NiPtAs (#189)
functional: r²SCAN
formation energy: -0.07 eV/atom

As2O3 (#160)
functional: HSE06
calculated direct band gap: 4.40 eV
experiment: As2O3 (monoclinic, P21/c): band gap = 4.0 eV

SmRh5 (P6/mmm)
functional: PBE
average volume per atom: 17.2 Å³/atom

ScFe4Ga8 (#139)
functional: r²SCAN
mass density: 7.32 g/cm3
energy above the convex hull of competing phases: 38 meV atom⁻¹
cohesion energy: 3.71 eV/atom
DOS at EF: 0.46 per eV per atom

NaCl (#136)
functional: r²SCAN
average volume per atom: 30.5 Å³/atom
experiment: NaCl (Fm-3m): volume = 21.99 Å³/atom (293 K, diffraction)

ordered Cs0.5K0.5AuS2 (#128)
functional: r²SCAN
formation energy: -0.69 eV/atom

Pd2Cu2Au5In3 (#123)
functional: r²SCAN
average volume per atom: 16.9 Å³/atom

RhMoF6 (#225)
functional: r²SCAN
formation energy: -2.16 eV/atom

LiGd6ZnAl2 (Cmm2)
functional: PBE
mass density: 6.65 g/cm3
energy above the convex hull of competing phases: 44 meV atom⁻¹
cohesion energy: 3.37 eV/atom
DOS at EF: 1.25 per eV per atom

ScZrSi2 (#11)
functional: derived from the RPA on formation and cohesion (on PBEsol's orbitals)
RPA heat of formation per unit mass: 1.747 kJ/g

BeCO3 (#14)
functional: r2SCAN+rVV10
net magnetization: 0.00 μB per atom

Li5AlS4 (#11)
functional: DD-r2SCANH
calculated E_gap: 5.71 eV